First-principles data

compound & space group & case & method & remark & result & lab value \\
\hline
CsAsF6 & R-3 & on the lattice of RbAsF6 & DFT-r2SCAN & - & mean electron effective mass 0.88 electron masses & - \\
rhombohedral BiKO2 & R-3m & - & PBE+D4 & - & mean electron effective mass 0.34 electron masses & - \\
cubic KF & Fm-3m & +1.6% biaxial strain parallel to (001) & PBE0@PBE & - & calculated band gap 9.01 eV & unstrained KF (rocksalt, Fm-3m): band gap 10.9 eV (80 K, direct, Γ15(3/2)-Γ1 interband threshold, optical absorption) \\
tetragonal Al6CoRhRu4 & P4mm & +1.5% biaxial strain parallel to (001) & PET-OMat-S (machine-learned potential) & - & energy relative to the unstrained cell 5.905 meV/atom; mean in-plane stress, positive in tension 4.705 GPa & - \\
tetragonal GeBiSbS4 & I-4m2 & - & DFT-PBE & - & volume 24.5 Å³ per atom & - \\
orthorhombic Sn2GeSi & Pmm2 & +3% biaxial strain parallel to (001) & GFN1-xTB (tight binding) & - & energy relative to the unstrained cell 11.12 meV/atom; mean in-plane stress, positive in tension 2.092 GPa & - \\
VFeO4-II & - & [001]–[010] shear strain: +2.25% & AM05+U & not the ground state & largest spin moment on one atom 4.274 μB & unstrained VFeO4 (P-1): ordered moment 4.51 μB (for Fe, the largest of three sites, along the ellipse's major axis, at 2 K, by neutron diffraction) \\
tetragonal Zn2SiO4 & I4/mmm & - & DFT-r2SCAN & doubtful: it includes the strain energy of another functional's geometry & formation energy -1.75 eV per atom & Zn2SiO4 (R-3): formation enthalpy -2.4328 eV/atom (298 K) \\
w-BN & P63mc & - & HSE06@PBE & - & calculated band gap 6.59 eV & BN (hexagonal, P63/mmc): band gap 5.95 eV \\
monoclinic Zn5S3Se2 & Cm & - & DFT-PBEsol & - & mean electron effective mass 0.14 electron masses & - \\
cubic Nb & Im-3m & - & DFT-PBE & - & elastic constant C44 15.10 GPa; Poisson's ratio (Hill average) 0.426; longitudinal speed of sound in a polycrystal 4.923 km/s; transverse speed of sound in a polycrystal 1.766 km/s; elastic Debye temperature 227.0 K & C44 28.7 GPa (bcc, 298 K), Poisson's ratio 0.38, longitudinal speed of sound 5100 m/s (bcc, 293 K), transverse speed of sound 2092 m/s (293 K), Debye temperature 275 K (compiled low-temperature limit) \\
cubic GaCuK2H6 & Fm-3m & at 3 GPa & rSCAN & - & density of states within about 0.2 eV of the Fermi level 0.099 states/eV per atom & - \\